Calculated properties

With rev-vdW-DF2, we obtain for epsilon-GaTe (P-6m2) a mean atomic volume of 30.7 Å³ per atom. In the lab, GaTe (C2/m) shows a volume of 29.94 Å³/atom (diffraction).

Calculations on rocksalt PbS with PBE yield a mean atomic volume of 27.1 Å³ per atom. Experimentally, it has a volume of 25.98 Å³/atom (200 K, diffraction).

Calculations on MoSi2C3 (Imm2) with rSCAN yield a density of states N(E) averaged over approximately E_F ± 0.2 eV of 0.395 states/eV per atom.

With PET-OMAD-S (machine-learned potential), we obtain for Li4PdCdPb2 (R3m) (remark: without LO-TO splitting) a highest Γ-point phonon frequency of 318 cm-1.